| Formula | Space group | Case | Method | Remark | Highest zone-center phonon frequency [cm-1] | experiment |
|---|---|---|---|---|---|---|
| GaAlSb2 | P3m1 | - | PBE | without LO-TO splitting | 305 | - |
| BaPbO3 | Imma | +1% uniaxial strain along [100] | PBEsol | without LO-TO splitting | 587 | - |
| NbS2Se6W3 | P3m1, trigonal | - | GFN1-xTB (tight binding) | without LO-TO splitting | 415 | - |
| zinc-blende SZn | F-43m, cubic | under biaxial strain of +2.4% in the (001) plane | PBEsol | without LO-TO splitting | 272 | unstrained SZn (F-43m): highest zone-centre phonon 277 cm⁻¹ (Raman scattering at room temperature) |
| gamma-CMo | - | - | MACE-MPA-0 (machine-learned potential) | without LO-TO splitting | 506 | - |
| V13Cu3 | P4/mmm | - | MACE-MPA-0 (machine-learned potential) | without LO-TO splitting | 241 | - |
| Ba8As4OH2 | I4/mmm | - | MACE-MPA-0 (machine-learned potential) | without LO-TO splitting | 960 | - |
| zinc-blende AlSb | - | under biaxial strain of +1% in the (111) plane | PBEsol | without LO-TO splitting | 309 | unstrained AlSb (F-43m): highest zone-centre phonon 319 cm⁻¹ (infrared reststrahlen reflectivity) |
| SnSiO4 | P2 | - | SevenNet-0+D3(BJ) (machine-learned potential) | without LO-TO splitting | 1030 | - |
| rock-salt PY | Fm-3m, cubic | - | PBE | without LO-TO splitting | 239 | - |
| Ge3Si5 | Cmm2, orthorhombic | +1.6% uniaxial deformation along [010] | r2SCAN | without LO-TO splitting | 490 | - |
| 1T-HfS2 | - | +2% uniaxial deformation along [1-100] | PBE+D3(BJ) | without LO-TO splitting | 329 | unstrained HfS2 (1T, P-3m1): highest zone-centre phonon 340.2 cm⁻¹ (300 K, Raman scattering) |
| alpha-GeTe | - | under biaxial strain of +1.5% in the (0001) plane | PBE | without LO-TO splitting | 129 | unstrained GeTe (rhombohedral, R3m): highest zone-centre phonon 123 cm⁻¹ (A1 mode, Raman) |
| 1T-HfSe2 | - | - | PBE+D3(BJ) | without LO-TO splitting | 219 | - |
| FeSe | - | 2D sheet | PBEsol | doubtful; without LO-TO splitting | 348 | - |
| cubic MoO3Pb | - | at 2 GPa | PBEsol | without LO-TO splitting | 599 | - |